Task: estimate the PBEsol result for LiCdPS4 in I-4.
Answer: E_form -0.64 eV/atom

Q: What does OFR2 give for LuFeNO in P4/mmm, tetragonal?
A: The volume is 11.6 Å3/atom.

Q: What does HSE06 give for Mg4Mn3S6Se in R3m?
A: The volume is 23.2 Å3/atom.

Q: What does PET-OMat-S (machine-learned potential) give for Ga₄NP₂Sb in P3m1, trigonal?
A: The lowest optical phonon frequency at Γ (imaginary shown as negative) is 41.92 cm⁻¹.

Q: What does HSE06 give for Al₇PSb₆ in I-4m2, tetragonal?
A: The computed electronic band gap is 1.45 eV.

Q: What does PET-OMat-S (machine-learned potential) give for NbW₂Re₄ in I4mm, tetragonal?
A: The elastic tensor component C44 is 126.3 GPa, the Poisson's ratio (Hill) is 0.328, the polycrystalline longitudinal sound velocity is 4.926 km/s, the transverse elastic wave velocity in the polycrystal is 2.491 km/s and the ΘD (elastic) is 330.9 K.

Q: What does MACE-MPA-0 (machine-learned potential) give for BeHgCdS₃ in Imm2, orthorhombic?
A: The bulk modulus B is 56 GPa.

Q: What does HSE06 give for GaInCr2O8 in P-3m1?
A: The computed electronic band gap is 2.14 eV.

Q: What does SevenNet-0 (machine-learned potential) give for CuCNSe in P6₃mc, hexagonal?
A: The polycrystalline shear modulus in the Voigt-Reuss-Hill approximation is 8.13 GPa, the VRH-averaged elastic modulus E is 22.51 GPa, the elastic tensor component C11 is 31.50 GPa, the elastic tensor component C12 is 21.64 GPa, the elastic tensor component C13 is 29.82 GPa and the elastic tensor component C33 is 118.0 GPa.

Task: estimate the HSE06 result for Ca3WO6 in P21/c.
Answer: lattice parameter a 5.544 Å, unit cell dimension b 5.818 Å, unit-cell parameter c 9.734 Å, mass density 5.135 g cm⁻³, average nearest-neighbour interatomic distance 2.037 Å and conventional unit cell angle β 124.5 °
Experiment gives it a = 5.54, b = 5.79 Å (powder XRD, on the paper's own axes).

Q: What does PBEsol give for SrCuSF in P4/nmm (-3.6% uniaxial strain along [001], other dimensions held)?
A: The strong-absorption onset (α = 10 μm⁻¹) is 2.848 eV, the reflectance at 589 nm is 22.45 %, the n(589 nm) is 2.798, the extinction coefficient κ (λ = 589 nm) is 0.087, the n(193 nm) is 2.159 and the extinction coefficient κ (λ = 193 nm) is 0.854.

Task: estimate the PET-OMat-S (machine-learned potential) result for MnRhPdGa in F-43m, cubic.
Answer: lowest optical phonon frequency at Γ (imaginary shown as negative) 142.7 cm⁻¹

Q: What does evGW0@PBEsol give for ordered Cd₀.₃₇₅Hg₀.₆₂₅O in P1, triclinic (under 4 GPa)?
A: The computed smallest direct gap is 1.392 eV.

Task: estimate the PBEsol result for NbV₄Co in F-43m, cubic.
Answer: electronic DOS in a window of about ±0.2 eV centered on the Fermi energy 1.252 states/eV per atom, spin polarization ratio near the Fermi energy 4.95 % and largest local spin magnetic moment μ_spin 1.219 Bohr magnetons

Task: estimate the r²SCAN result for CoNiSi2 in Pmc21 (+1% biaxial strain in the (001) plane, other dimensions held).
Answer: electronic DOS in a window of about ±0.2 eV centered on the Fermi energy 0.317 states/eV per atom, strain energy 2.868 meV per atom and mean in-plane stress (negative in compression) 3.937 GPa

Task: estimate the r²SCAN result for YScCO in P6₃mc, hexagonal (lattice parameters set to YAlCO values).
Answer: computed smallest direct gap 1.939 eV

Q: What does SCAN give for WAlO₄ in Cmmm, orthorhombic (+1.5% biaxial strain in (001), no Poisson relaxation)?
A: The electronic DOS in a window of about ±0.2 eV centered on the Fermi energy is 0.158 states/eV per atom.

Task: estimate the PBEsol+D3(BJ) result for Sb₂TeSeS in C2/m, monoclinic.
Answer: E_form -0.33 eV/atom

Task: estimate the r²SCAN+D3(BJ) result for Pt₃PdTe₈ in R-3m, rhombohedral.
Answer: electronic DOS in a window of about ±0.4 eV centered on the Fermi energy 0.322 states/eV per atom

Task: estimate the PBEsol result for Pt₅NiZn₄ in P4/mmm, tetragonal.
Answer: lattice parameter a 2.802 Å, unit-cell parameter c 17.52 Å, mass density 15.64 g cm⁻³ and average nearest-neighbour interatomic distance 2.636 Å

Task: estimate the PBEsol result for Y6NiGe2 in P-62m (-2% biaxial strain in the (10-10) plane).
Answer: electronic DOS in a window of about ±0.2 eV centered on the Fermi energy 1.301 states/eV per atom, strain energy 5.238 meV per atom and mean in-plane stress (negative in compression) -1.856 GPa

Task: estimate the MACE-MPA-0 (machine-learned potential) result for LiBSe₂ in I-42d, tetragonal (uniaxial [001] strain of -1%).
Answer: strain energy 0.221 meV per atom and longitudinal stress in uniaxial tension (+) or compression (−) -0.389 GPa

Task: estimate the HSE06 result for TaMo₂B₂ in P4/mbm, tetragonal ((001) biaxial strain, ε = +2.4%).
Answer: volume 12.1 Å3/atom

Task: estimate the MS-B86bl result for Zr₆CSn in R-3, rhombohedral.
Answer: volume 20.9 Å3/atom